Computed values

When Tl2OsO5 (P21/c) is calculated with r²SCAN, the volume is 17.0 Å³ per atom.

We ran r2SCAN+rVV10 on KTmZrSe$_4$ (P2/c) and found that its volume is 29.9 Å³ per atom.

When K$_4$CuCl$_5$ (P2/c) is calculated with r²SCAN, the volume is 30.5 Å³ per atom.

When NiSn (P63/mmc) is calculated with r²SCAN, the volume is 17.0 Å³ per atom. In experiments on it, the volume is 18.18 Å³/atom (diffraction).

We ran r²SCAN on Sr$_6$Ge$_5$N$_2$ (Pmmn) and found that its volume is 25.4 Å³ per atom.

When BN (P63/mmc) is calculated with r²SCAN, the volume is 9.4 Å³ per atom. In experiments on it, the volume is 9.04 Å³/atom (diffraction).

When Sc$_2$CS (R-3m) is calculated with r²SCAN, the volume is 15.3 Å³ per atom.

We ran r²SCAN on Fe$_2$Ga (Pnma) and found that its volume is 12.4 Å³ per atom.

When MoSi7Se8S7Cl (P1) is calculated with r2SCAN+rVV10, the volume is 24.5 Å³ per atom.

We ran r²SCAN on Sc$_2$Pd$_6$B (R-3m) and found that its volume is 15.0 Å³ per atom.

We ran r²SCAN on KSrSiTe$_3$ (Cmcm) and found that its volume is 39.3 Å³ per atom.

We ran r2SCAN+rVV10 on GeO$_2$ (P-3m1) and found that its volume is 10.8 Å³ per atom. As measured, GeO2 (P42/mnm) has a volume of 9.23 Å³/atom (diffraction).

We ran r2SCAN+U on Mg$_{10}$Mn$_3$O$_{16}$ (Pmmm) and found that its volume is 10.0 Å³ per atom.

When Cm3TaO7 (Pnma) is calculated with r²SCAN, the volume is 14.3 Å³ per atom.

When Ca5N3 (C2/c) is calculated with r2SCAN+rVV10, the volume is 19.5 Å³ per atom.

We ran r²SCAN on W$_3$Mo (Fm-3m) and found that its volume is 15.8 Å³ per atom.